Computed values

CaCdLi4O4 (P2/m); r2SCAN; total magnetic moment per atom 0.00 μ_B/atom
Na7O2Cl3 (I4/mmm); r2SCAN; atomic volume 19.9 Å3/atom
Cs2CuHS2 (C2/m); r2SCAN+rVV10; total magnetic moment per atom 0.00 μ_B/atom
hexagonal calcium hydride; r2SCAN; total magnetic moment per atom 0.00 μ_B/atom
BaGeHIn (P-3m1); r2SCAN+rVV10; ρ_calc 5.72 g/cm³; E_hull (compound itself excluded from the hull) 6 meV atom⁻¹; cohesive energy E_c 3.40 eV atom⁻¹
ordered Hf0.5Zr0.5Sb (P2_1); r2SCAN; total magnetic moment per atom 0.00 μ_B/atom
AcO4RbTi (P2_1/c); r2SCAN; formation energy -3.22 eV atom⁻¹
MgO6OsSr (P-31c); r2SCAN+rVV10; atomic volume 13.5 Å3/atom
GaN: GaN with 1 C, 1 Mg and 1 H added, and 1 Ga and 1 N removed, in charge state −1, structure 73acf5; r2SCAN; E − E_start -1.77 eV
Ge2KPt2 (I4/mmm); PBE; ρ_calc 8.20 g/cm³; cohesive energy E_c 4.32 eV atom⁻¹; total DOS at the Fermi energy 0.57 per eV per atom
YIrGa (Pnma), (210) surface; learned potential, on a structure that it relaxed and DFT didn't; C adsorption energy from a machine-learned potential (structure relaxed with the same potential) 2.63 eV; O adsorption energy from a machine-learned potential (structure relaxed with the same potential) -1.13 eV; carbon adsorption energy minus oxygen adsorption energy with structures relaxed and evaluated by a machine-learning potential 3.76 eV
ScInF6 (P2/c); r2SCAN; ρ_calc 3.75 g/cm³; E_hull (compound itself excluded from the hull) 2 meV atom⁻¹; cohesive energy E_c 4.99 eV atom⁻¹
cesium tetrabromopalladate(II) (P4/mmm), H_{i} defect; r2SCAN+rVV10, against HSE06's band edges; donor level of interstitial hydrogen below the conduction-band minimum 1.36 eV; acceptor level above the VBM 2.75 eV; ionization energy of the deepest defect level, measured from the nearer band edge 1.36 eV
tetragonal lead(II) tungstate; DD-r2SCANH with spin-orbit coupling; calculated bandgap 4.92 eV [experiment: band gap = 3.9 eV (scheelite)]
Be ZIF with Cl at position 2 and Br at 4 and 5; our DFT code (PBE-D3); index of refraction 1.612; static permittivity 2.93; diameter of the largest sphere that fits in the pores 7.81 Å
Ba2BrCuO2 (R-3m); r2SCAN+rVV10; formation energy -2.28 eV atom⁻¹
B2Rh3Sc (P6/mmm); r2SCAN; formation energy -0.71 eV atom⁻¹
ThPt6B2 (P-6m2); r2SCAN; calculated bandgap 0.00 eV
Ac2OsSiAs (P4/nmm); r2SCAN; atomic volume 27.9 Å3/atom
Pd3Au-coated platinum (111) at 250 °C under a strain of +2%; VASP (RPBE); minimum site-exchange energy with the second layer 0.06 eV; adsorption energy of CO -1.44 eV; adsorbate–substrate stretch frequency of on-top CO 440 1/cm; C–O stretching mode of atop-bound CO 2066 1/cm
Al12As (R-3m); r2SCAN; formation energy 0.06 eV atom⁻¹
CCuLa (P4_2/mmc); r2SCAN; total magnetic moment per atom 0.00 μ_B/atom
Li2O4Rb2Si (P-1); r2SCAN; atomic volume 16.0 Å3/atom
LiGe2N3 (Cmc21); r2SCAN; calculated bandgap 1.14 eV [experiment: band gap = 3.9 eV (powder, diffuse reflectance)]
BaLaPt (Cmcm); PBE; total magnetic moment per atom 0.00 μ_B/atom
BiRhTe (P2_13); r2SCAN; calculated bandgap 0.25 eV
bismuth telluride iodide (P3m1); r2SCAN+rVV10; ρ_calc 6.68 g/cm³; E_hull (compound itself excluded from the hull) -33 meV atom⁻¹; cohesive energy E_c 2.58 eV atom⁻¹ [experiment: density = 6.91 g/cm³]
BNi4Tm (P6/mmm), H_{i} defect; r2SCAN (remark: 4f moments left out); E_bind (single H interstitial) 0.20 eV; effective volume of one added hydrogen atom 2.1 Å3; change in total cell magnetisation on addition of one hydrogen atom 0.00 μB
As2O6Pb (P-31m); r2SCAN+rVV10; formation energy -1.45 eV atom⁻¹
LuO(OH) (P21/m); r2SCAN; total magnetic moment per atom 0.00 μ_B/atom
BaN2Pu (R-3m); r2SCAN; formation energy -1.18 eV atom⁻¹
HfKLaO4 (P4/nmm); r2SCAN; total magnetic moment per atom 0.00 μ_B/atom